ordered MoS0.75Se1.25 (Pm); DFT-LDA (remark: doubtful); conduction-band effective mass 0.55 m₀
Ta2O5 (Cmmm), (010) facet, t_film = 13.0 Å; PET-OMAD-S (machine-learned potential); surface formation energy 0.76 J/m²
NiPtAs4 (P2_1/c); PET-OMat-S (machine-learned potential); incompressibility 125 GPa
ordered Si0.5Ge0.5O2 (Cmmm); HSE06@PBE; calculated largest E_g near the Fermi energy 4.532 eV; calculated highest occupied to lowest unoccupied eigenvalue gap 4.532 eV
ordered GaSe0.5S0.5 (Pmn2_1), (100) facet, t_film = 9.3 Å; LAK (remark: doubtful: it includes the strain energy of another functional's geometry); surface formation energy 0.60 J/m²
BiSbSeTe2 (R3m); DFT-LDA; cell volume per atom 30.1 Å³/atom
TiCoGe (P31m), neutral N(i) center, 27-atom simulation cell; DFT (PBE); average DOS within approximately ±0.4 eV of the Fermi level 0.756 states/eV per atom; spin polarization near the Fermi level 2.25 %; total spin magnetic moment of the cell 1.366 μB; largest on-site spin moment 0.462 μB
InAlP2 (P-4m2); HSE06 hybrid DFT; calculated largest E_g near the Fermi energy 2.155 eV; calculated highest occupied to lowest unoccupied eigenvalue gap 2.155 eV; vs expt.: In0.5Al0.5P (zincblende random alloy, F-43m): smallest direct gap = 2.6 eV (film, low-temperature optical absorption)